When GaCo2Sc3 in P4/mmm, #123 is calculated with r²SCAN+SOC, the density of states within about 0.2 eV of the Fermi energy is 0.381 states/eV per atom, the highest spin magnetic moment among all atomic sites is 1.345 μ_B and the maximum absolute site-resolved orbital moment m_orb is 0.042 μ_B. We ran r²SCAN+D3(BJ) on antimony trisulfide (Sb2S3) in P2_1/c, #14 (+0.8% biaxial strain in the (010) plane) and found that its d_max from Sb to its first coordination shell is 2.523 Å and its lattice strain perpendicular to the (010) planes is -0.444 %. When Ga2GeS in I-42d, #122 is calculated with r²SCAN+D3(BJ), the directionally averaged hole effective mass (harmonic mean) is 0.287 m₀. We ran r²SCAN on TiHfCSb in P6_3mc, #186 and found that its formation enthalpy is -0.82 eV/atom. We ran r²SCAN on rutile MoO2 in P42/mnm and found that its volume is 11.4 Å³/atom. As measured, it has a volume of 11.02 Å³/atom (diffraction). When copper germanium sulfide (Cu2GeS3) in Imm2, #44 (-2.25% uniaxial strain along [010]) is calculated with HSE06, the strain energy Es is 3.028 meV/atom and the uniaxial stress (tension positive) is -2.310 GPa. We ran DD-r²SCANH+SOC on TiNBr in R-3m (on the lattice of ZrNBr) and found that its computed bandgap energy is 2.18 eV. We ran PBEsol on MgRbP3O6 in R3, #146 and found that its Debye temperature from elastic constants is 364.4 K.